DFT results

With OFR2, we obtain for baddeleyite-type NbNO (+1.5% biaxial strain in the (010) plane) a strain energy E_s of 6.317 meV atom⁻¹ and a half-trace of the in-plane stress tensor (compression negative) of 6.549 GPa.
With r2SCAN, we obtain for CsRbK2Au2Bi2 (Pm) a ρ of 5.866 g/cm3, a mean nearest-neighbour (NN) spacing of 3.153 Å, a lattice parameter a of 6.601 Å, a lattice constant b of 7.088 Å, a c of 7.132 Å and a β (conventional cell) of 109.9 deg.
Calculations on Ag3AuAl4 (I4mm) with optB88-vdW yield an electronic DOS in a window of about ±0.4 eV centered on the Fermi energy of 0.256 states/eV per atom.
With r2SCAN, we obtain for Cs2Ga2As2O (C2/m) (+2.25% shear strain between [100] and [010]) a strain energy E_s of 0.999 meV atom⁻¹ and a shear stress component of 0.533 GPa.
Calculations on Ca2ZnO3 (P-3m1) with MACE-MPA-0 (machine-learned potential) yield a softest optical mode frequency at q = 0 (negative if unstable) of 87.21 cm-1.
Calculations on Sr3SbBr3 (Pm-3m) with r2SCAN yield a CBM effective mass of 0.41 m0.
With LDA, we obtain for Ca3HgZn2Te6 (P3m1) a volume of 34.7 Å^3/atom.
Calculations on TeSe3O (P1) (+2% biaxial strain in the (010) plane, other dimensions held) with MACE-MPA-0 (machine-learned potential) (remark: without LO-TO splitting) yield a top zone-centre optical mode of 541 cm-1.
Calculations on MgPb2Zn2Se5 (I-4m2) with HISS (remark: doubtful) yield an orientationally averaged effective hole mass (harmonic average) of 0.756 m0.
With MACE-MPA-0 (machine-learned potential), we obtain for BaAl2SiSe6 (P1) (+2.4% biaxial strain in the (010) plane, other dimensions held) a strain energy E_s of 5.905 meV atom⁻¹ and a half-trace of the in-plane stress tensor (compression negative) of 1.333 GPa.
Calculations on TiTa2AlC2 (P63/mmc) with HISS yield an electronic DOS in a window of about ±0.4 eV centered on the Fermi energy of 0.224 states/eV per atom.
Calculations on NaMgTeI (P3m1) with PBEsol yield a calculated band-gap energy of 2.50 eV.
With PBEsol, we obtain for SiGeO4 (P1) (+0.5% biaxial strain in the (100) plane) a strain energy E_s of 0.153 meV atom⁻¹ and a half-trace of the in-plane stress tensor (compression negative) of 0.369 GPa.
Calculations on GaAl3As3Sb (Pmm2) with PBEsol yield a volume of 24.3 Å^3/atom.
With r2SCAN, we obtain for TiSe2 (Pbcn) (-2.4% biaxial strain in the (001) plane, other dimensions held) a mean nearest-neighbour (NN) spacing of 2.453 Å, a smallest first-neighbour distance of titanium of 2.453 Å and a longest Ti–X distance (X = first-shell neighbor) of 2.635 Å.
Calculations on A15 V3Au (+2.4% biaxial strain in the (001) plane) with r2SCAN yield a softest optical mode frequency at q = 0 (negative if unstable) of 65.58 cm-1.
With HLE17, we obtain for CdSn2O2Br2 (C2/m) an orientationally averaged effective hole mass (harmonic average) of 1.541 m0.
With r2SCAN, we obtain for CdHg2ZnTe4 (Pm) an orientationally averaged effective hole mass (harmonic average) of 0.107 m0, a highest Gamma-point phonon wavenumber of the calculated cell of 168.3 cm-1 and an excess enthalpy over a mechanical mixture of Pm Cd3ZnTe4 and Pm Hg3ZnTe4 of 1.549 meV atom⁻¹.
Calculations on La3AlC (Pm-3m) with r2SCAN yield an electronic DOS in a window of about ±0.4 eV centered on the Fermi energy of 0.684 states/eV per atom.
With HSEsol, we obtain for NaGeSb (R3m) a calculated band-gap energy of 0.28 eV.
Calculations on In5B2Sb7 (I-4m2) with LDA (remark: doubtful: it includes the strain energy of another functional's geometry) yield a ΔH_f of 0.24 eV atom⁻¹.
Calculations on SrPdPt2O6 (Cmmm) (+1.5% biaxial strain in the (100) plane) with r2SCAN yield a lattice parameter a of 7.264 Å, a lattice constant b of 10.57 Å, a c of 3.267 Å, a ρ of 9.008 g/cm3, a mean nearest-neighbour (NN) spacing of 2.062 Å and a smallest first-neighbour distance of palladium of 2.037 Å.
With PBEsol, we obtain for Ba2SrSb2 (P-3m1) a C33 of 45.46 GPa, a C44 of 15.53 GPa, a Poisson's ratio from the Hill-averaged bulk and shear moduli of 0.310, a longitudinal sound velocity v_l (polycrystalline) of 3.066 km s⁻¹, a shear sound speed (polycrystalline) of 1.609 km s⁻¹ and a θ_D from the mean sound velocity of 155.2 K.
With SCAN+rVV10, we obtain for TiMoTe4 (Pmmn) an electronic DOS in a window of about ±0.4 eV centered on the Fermi energy of 0.647 states/eV per atom.
Calculations on LiNbO3-type ZnTiO3 (R3c) (-1.5% uniaxial strain along [0001]) with r2SCAN yield a lattice parameter a of 5.101 Å, a c of 13.54 Å, a ρ of 5.263 g/cm3, a mean nearest-neighbour (NN) spacing of 1.890 Å, a smallest first-neighbour distance of titanium of 1.861 Å and a longest Ti–X distance (X = first-shell neighbor) of 1.861 Å. In experiments on unstrained ZnTiO3 (LiNbO3 type, R3c), a = 5.095, c = 13.718 Å. In experiments on unstrained ZnTiO3 (R-3), the density is 5.16 g/cm³.
Calculations on Hf2AlB6 (P6/mmm) with MACE-MPA-0 (machine-learned potential) yield a bulk modulus B of 183 GPa.
With LDA, we obtain for CsBe4P3 (P4/mmm) a CBM effective mass of 0.36 m0.
With PBEsol, we obtain for CaS2 (I4/mcm) a bulk modulus B of 62 GPa.
Calculations on Cr3Si (Pm-3n) (-1% biaxial strain in the (111) plane) with HSE06 yield a volume of 10.9 Å^3/atom. Experimentally, unstrained Cr3Si (Pm-3n) has a volume of 11.81 Å³/atom (diffraction).
With PET-OMat-S (machine-learned potential), we obtain for rock-salt HfC (Fm-3m) a volume of 12.5 Å^3/atom.
Calculations on V8Rh (I4/mmm) (+2.4% uniaxial strain along [001], other dimensions held) with PET-OMat-S (machine-learned potential) yield a strain energy E_s of 6.327 meV atom⁻¹ and a stress along the uniaxial loading direction (positive for tension) of 6.171 GPa.
With r2SCAN+rVV10, we obtain for CdIn2SiAs2P2 (Fmm2) a CBM effective mass of 0.09 m0.